Simulation summary

With r2SCAN, we obtain for Ti<sub>2</sub>BN (Cmcm) a lattice constant a of 3.143 Å, a lattice constant b of 17.12 Å, a lattice constant c of 3.012 Å, a density of 4.939 g/cm³, a mean distance to the nearest neighbour of 1.957 Å and a shortest distance from Ti to its first shell of neighbours of 2.005 Å.
Calculations on C<sub>6</sub>H<sub>4</sub>N<sub>2</sub>Se (P2<sub>1</sub>/c) (at 1.5 GPa) with DD-RSH-CAM yield a theoretical smallest direct gap of 5.501 eV.
With r²SCAN+D3(BJ), we obtain for urea phase IV (CH<sub>4</sub>N<sub>2</sub>O) (at 1 GPa) a theoretical smallest direct gap of 6.168 eV.
Calculations on C<sub>10</sub>H<sub>4</sub>F<sub>2</sub>O<sub>2</sub>S (Pnma) (at 3 GPa) with HSE06+D3 yield a mean electron mass of 2.07 m_e.
Calculations on SrAg<sub>2</sub>GeS<sub>4</sub> (Pmn2<sub>1</sub>) with WC (remark: doubtful: it includes the strain energy of another functional's geometry) yield an energy of formation of -0.74 eV/atom.
With PBEsol, we obtain for Mn<sub>3</sub>Pt (Pm-3n) (spins up-up-down) a spin polarisation near the Fermi level of 19.80 %, a largest spin moment on one atom of 2.328 μB and an energy relative to the parallel start of -53.53 meV per Mn atom. Experiment gives Mn3Pt (Pm-3m) an ordered moment of 3 μB (for Mn, 77 K, neutron powder diffraction).
Calculations on BaLa<sub>4</sub>Y<sub>4</sub> (I4/mmm) with PBEsol yield an energy of formation of 0.08 eV/atom.
With MS-B86bl, we obtain for Y<sub>2</sub>MnCuSi<sub>4</sub> (Amm2) (on the lattice of La2MnCuSi4) a theoretical band gap of 0.00 eV.
Calculations on Pb<sub>7</sub>SSe<sub>5</sub>Te (R3m) (+3% uniaxial strain along [0001]) with r2SCAN yield a lattice constant a of 4.341 Å, a lattice constant c of 77.40 Å, a density of 7.907 g/cm³, a mean distance to the nearest neighbour of 3.094 Å, a shortest distance from Se to its first shell of neighbours of 3.095 Å and a longest distance from Se to its first shell of neighbours of 3.107 Å.
With rVV10, we obtain for C<sub>16</sub>H<sub>6</sub>S<sub>6</sub> (C2/c) (at 3 GPa) a volume of 11.1 Å³/atom. In the lab, C16H6S6 (C2/c) at ambient pressure shows a volume of 12.73 Å³/atom (160 K, diffraction).
With AM05, we obtain for Ti<sub>4</sub>GaSn (P-6m2) (+0.5% biaxial strain in the (0001) plane) a density of states within about 0.2 eV of the Fermi level of 1.067 states/eV per atom.
Calculations on Cd<sub>3</sub>Mg<sub>2</sub>Te<sub>5</sub> (R3m) (+2.4% biaxial strain in the (0001) plane, other dimensions held) with LAK yield a mean electron mass of 0.14 m_e.
With r²SCAN+D3(BJ), we obtain for C<sub>12</sub>H<sub>4</sub>Br<sub>4</sub>O<sub>2</sub> (P2<sub>1</sub>/c) a lowest optical phonon at the zone centre (negative if imaginary) of 32.26 cm⁻¹.
Calculations on Rb2K2AgAuP2 (Pm) (+1.5% biaxial strain in the (010) plane) with HSE06 yield a volume of 30.7 Å³/atom.
With LDA, we obtain for C4H2N4S4 (C2/c) (at 3 GPa) a theoretical band gap of 2.71 eV.
With r²SCAN+SOC, we obtain for Ta4AlW5 (P4/mmm) (+2.4% biaxial strain in the (100) plane, other dimensions held) a theoretical band gap of 0.00 eV.
With r2SCAN, we obtain for FrK<sub>2</sub>Cu<sub>3</sub>Sb<sub>2</sub> (R-3m) (remark: doubtful) a mean electron mass of 0.35 m_e.
With SOGGA11, we obtain for Cu<sub>6</sub>ZnGa (P-6m2) a volume of 13.3 Å³/atom.
Calculations on Sr<sub>2</sub>Ca<sub>2</sub>Mg<sub>2</sub>P<sub>2</sub>BiSb (Cm) with BLYP yield a mean electron mass of 0.30 m_e.
Calculations on AuAlSe<sub>2</sub> (R3m) with SevenNet-0 (machine-learned potential) yield a bulk modulus of 32 GPa.
With vdW-DF2, we obtain for Ga<sub>3</sub>Al<sub>2</sub>N<sub>4</sub>P (R3m) (at 9 GPa) a density of states within about 0.2 eV of the Fermi level of 0.064 states/eV per atom.
Calculations on SNF (P-42<sub>1</sub>c) with vdW-DF2 yield a volume of 14.5 Å³/atom.
Calculations on LaAgGe₂Al (I-4m2) with PET-OMat-S (machine-learned potential) yield a bulk modulus of 75 GPa.
Calculations on TiRe<sub>3</sub>S<sub>4</sub>Se<sub>4</sub> (P3m1) with PBEsol+DMFT yield a largest lasting moment of a d shell in the paramagnet of 0.115 μB, a largest instantaneous moment of a d shell of 1.484 μB and a mass enhancement of the quasiparticles of 1.018.